Simulation summary

rhombohedral CrPbF6 (space group R-3m)
functional: PBEsol
near-Fermi-level density of states (DOS, window half-width ≈ 0.2 eV): 0.788 states/eV per atom
spin polarisation near the Fermi level: 100 %
VRH shear modulus G: 18.65 GPa
Hill Young's modulus EH: 51.23 GPa
single-crystal elastic constant C11: 86.36 GPa
single-crystal elastic constant C12: 60.63 GPa

trigonal ordered Sn0.25Ge0.125Si0.625 (space group P3m1), -0.8% biaxial strain in the (0001) plane
functional: WC
remark: doubtful: the average over energy may be far from the value at the Fermi level itself, and can even change the other way
near-Fermi-level density of states (DOS, window half-width ≈ 0.2 eV): 0.102 states/eV per atom

orthorhombic CuAsS (space group Pmn2_1), on the lattice of NiAsS
functional: HSE06
near-Fermi-level density of states (DOS, window half-width ≈ 0.2 eV): 0.281 states/eV per atom

trigonal RuZrHfN3 (space group P3m1)
functional: mBEEF
near-Fermi-level density of states (DOS, window half-width ≈ 0.2 eV): 0.325 states/eV per atom

orthorhombic MoC (space group Cmcm), at 12 GPa
functional: HSE06
near-Fermi-level density of states (DOS, window half-width ≈ 0.2 eV): 0.355 states/eV per atom
Fermi velocity averaged over the Fermi surface: 7.557 10⁵ m/s

Ga3Al2N3P2 (space group R3m)
functional: TASK
near-Fermi-level density of states (DOS, window half-width ≈ 0.2 eV): 0.030 states/eV per atom

CoSi (space group Pnma), +1% uniaxial strain along [010]
functional: HSE06
near-Fermi-level density of states (DOS, window half-width ≈ 0.2 eV): 0.181 states/eV per atom

Heusler AlCo2Nb (space group Fm-3m), -0.8% biaxial strain in the (001) plane
functional: rSCAN
near-Fermi-level density of states (DOS, window half-width ≈ 0.2 eV): 0.212 states/eV per atom
Fermi velocity averaged over the Fermi surface: 4.453 10⁵ m/s
spin polarisation near the Fermi level: 99.98 %
largest local spin magnetic moment μ_spin: 1.162 μB
experiment: unstrained AlCo2Nb (Fm-3m): ordered moment 0.67 μB (for Co)

rhombohedral In4NP3 (space group R3m), +2% biaxial strain in the (0001) plane
functional: r2SCAN
remark: doubtful: the average over energy may be far from the value at the Fermi level itself, and can even change the other way
near-Fermi-level density of states (DOS, window half-width ≈ 0.2 eV): 0.041 states/eV per atom

cubic PdPtHfAl (space group F-43m)
functional: r2SCAN
near-Fermi-level density of states (DOS, window half-width ≈ 0.2 eV): 0.506 states/eV per atom
Fermi velocity averaged over the Fermi surface: 5.327 10⁵ m/s
directionally averaged bare plasma frequency: 4.957 eV
mean ρ0 × λ over crystal directions: 11.60 10⁻¹⁶ Ω m²

CSi3 (space group C2/m)
functional: r2SCAN+rVV10
near-Fermi-level density of states (DOS, window half-width ≈ 0.2 eV): 0.110 states/eV per atom

La4SiGeS2 (space group I-4m2)
functional: PBEsol
remark: doubtful: the average over energy may be far from the value at the Fermi level itself, and can even change the other way
near-Fermi-level density of states (DOS, window half-width ≈ 0.2 eV): 0.352 states/eV per atom

monoclinic Ti4PAsBiSb (space group P2/m), -1.5% biaxial strain in the (001) plane
functional: HSE06
near-Fermi-level density of states (DOS, window half-width ≈ 0.2 eV): 0.430 states/eV per atom
E_strain: 4.905 meV/atom
mean in-plane stress σ∥ (positive = tensile): -2.644 GPa

orthorhombic TaNbZr2N4 (space group Pmm2)
functional: r2SCAN+rVV10
near-Fermi-level density of states (DOS, window half-width ≈ 0.2 eV): 0.405 states/eV per atom

tetragonal AlCuLaSi2 (space group I-4m2)
functional: LDA+SOC
near-Fermi-level density of states (DOS, window half-width ≈ 0.2 eV): 0.427 states/eV per atom

orthorhombic NdGeBi (space group Cmcm)
functional: PBEsol+U+D3(BJ)
near-Fermi-level density of states (DOS, window half-width ≈ 0.2 eV): 0.337 states/eV per atom
spin polarisation near the Fermi level: 0.71 %
largest local spin magnetic moment μ_spin: 3.025 μB

Sr2Ir2AlSi (space group P4mm), -3% biaxial strain in the (001) plane
functional: HSE12
near-Fermi-level density of states (DOS, window half-width ≈ 0.2 eV): 0.502 states/eV per atom

trigonal Al3NiTi2 (space group P3m1), on the lattice of Ti2AgAl3
functional: r2SCAN
near-Fermi-level density of states (DOS, window half-width ≈ 0.2 eV): 0.746 states/eV per atom

hexagonal SnLiP (space group P6_3mc), on the lattice of LiZnP
functional: LDA
near-Fermi-level density of states (DOS, window half-width ≈ 0.2 eV): 0.281 states/eV per atom

rhombohedral TlNaTe2 (space group R-3m)
functional: revTPSS
near-Fermi-level density of states (DOS, window half-width ≈ 0.2 eV): 0.477 states/eV per atom
Fermi velocity averaged over the Fermi surface: 3.367 10⁵ m/s

CaIr2SiGe (space group I4mm)
functional: LAK
near-Fermi-level density of states (DOS, window half-width ≈ 0.2 eV): 0.250 states/eV per atom

TaMoSi (space group Fmmm)
functional: HISS
near-Fermi-level density of states (DOS, window half-width ≈ 0.2 eV): 0.544 states/eV per atom

monoclinic Ag2Au3 (space group C2/m)
functional: PBEsol
near-Fermi-level density of states (DOS, window half-width ≈ 0.2 eV): 0.265 states/eV per atom

tetragonal AgBa2 (space group I4/mcm)
functional: r2SCAN
near-Fermi-level density of states (DOS, window half-width ≈ 0.2 eV): 1.077 states/eV per atom
directionally averaged bare plasma frequency: 3.049 eV
basal-plane Drude plasma energy ħω_p: 2.889 eV
intraband plasma energy for polarisation parallel to the c axis: 3.347 eV
mean ρ0 × λ over crystal directions: 21.40 10⁻¹⁶ Ω m²
product of resistivity and electron mean free path in the ab plane: 23.91 10⁻¹⁶ Ω m²